First-principles data

crystal  space group  system  functional  remark  result  expt.
ZnAuGe2  Pmn21, #31  (010) surface, slab thickness = 13.0 Å  PBE  -  computed E_gap 0.00 eV  -
Pd2GeSi  P21  (100) surface, 9.9 Å film  PBEsol  -  density of states within about 0.2 eV of the Fermi energy 0.346 states/eV per atom  -
Al2NP  P3m1  (11-20) surface, 8.7 Å film  PET-OMat-S (machine-learned potential)  -  E_surf 0.32 J/m2  -
WMo2Re2S10  Cm  -  PBE+D3(BJ)  -  ΔE_f -0.78 eV/atom  -
Sr3Ca3Nb2O8  Fmmm  -  SevenNet-l3i5 (machine-learned potential)  -  highest Γ-point phonon frequency of the simulation cell 488.1 1/cm; ΔE_mix vs. Pm-3m Ca3NbO4 and Pm-3m Sr3NbO4 24.36 meV atom⁻¹  -
TiMo2RuN2  Imm2, #44  -  PBEsol  -  volume 11.5 Å3/atom  -
indium(I) iodide (InI)  Cmcm, #63  substitutional S impurity at the I site (S_I), 1 out of 12  rev-vdW-DF2  -  substitution energy 1.18 eV  -
B2NP  R3m, #160  -  LDA  -  volume 8.6 Å3/atom  -
InGa2Al3As6  Cm, #8  -  PET-OMat-S (machine-learned potential)  -  ΔE_f -0.37 eV/atom  -
hcp gold  -  (10-10) surface, slab thickness = 15.1 Å  r²SCAN  doubtful: it includes the strain energy of another functional's geometry  E_surf 0.82 J/m2  Au (fcc, Fm-3m): mean surface energy = 1.4 J/m² (solid surface tension)
InGa4P5  Cm  -  HSE06@PBE  -  computed E_gap 2.19 eV  -
TaTi3N4  P-3m1, #164  neutral Ta-on-Ti antisite defect (Ta_Ti) (site 1 of 2), periodic cell with 32 atoms  PBE  -  average displacement of first-nearest-neighbor atoms away from the defect site 0.003 Å; maximum displacement of a host atom from its unrelaxed position 0.053 Å  -
HfSn  P213  -  PET-MAD-S 1.6 (machine-learned potential)  -  ΔE_f -0.30 eV/atom  -
GeBi2Te4  R3m, #160  -  PET-OMat-S (machine-learned potential)  doubtful: it includes the strain energy of another functional's geometry  ΔE_f -0.17 eV/atom  GeBi2Te4 (R-3m): formation enthalpy = -114 kJ/mol
alumina (Al2O3)  R3m, #160  (11-20) surface, slab thickness = 6.1 Å  PBE  -  computed minimum direct band gap 3.893 eV  bulk Al2O3 (hR10, R-3c): band gap = 8.7 eV (ceramic, >99% purity)
HfMoCO  P3m1, #156  substitutional Nb impurity at the Hf site (Nb_Hf), 25% Nb doping  r²SCAN  -  density of states within about 0.4 eV of the Fermi energy 0.361 states/eV per atom  -
orthorhombic germanium monosulfide  -  -  rev-vdW-DF2  doubtful  hole effective mass (harmonic mean over directions) 0.455 m0  hole mass = 2.44 m_e (orthorhombic layered, along c, 77 K, ARPES)
HfNbCN  P4/mmm, #123  -  PET-OMat-S (machine-learned potential)  -  volume 11.7 Å3/atom  -
Ga2AlInAsSb3  Cm, #8  -  PBEsol  -  highest Γ-point phonon frequency of the simulation cell 308.2 1/cm; ΔE_mix vs. Cm Ga2Al2AsSb3 and Cm Ga2In2AsSb3 13.54 meV atom⁻¹  -
Sc4Se3Te3  -  neutral vacant Se site (Va_Se) (6-fold site) in a sheet, periodic cell with 20 atoms  HSE06  -  conduction band minimum below the vacuum level 4.42 eV  -
Ga4AlIn3N8  R-3m, #166  -  PBEsol+D3  doubtful: it includes the strain energy of another functional's geometry  ΔE_f -0.38 eV/atom  -
HfPdAl  F-43m, #216  substitutional Ag impurity at the Pd site (Ag_Pd), 6.25% Ag doping  PBEsol  doubtful  density of states within about 0.4 eV of the Fermi energy 1.080 states/eV per atom  -
Cs4CdPb3Br12  Im-3m, #229  -  PET-OMat-S (machine-learned potential)  -  volume 41.3 Å3/atom  -
HfSn3S8  -  sheet  HSE06@PBE  -  conduction band minimum below the vacuum level 5.53 eV  -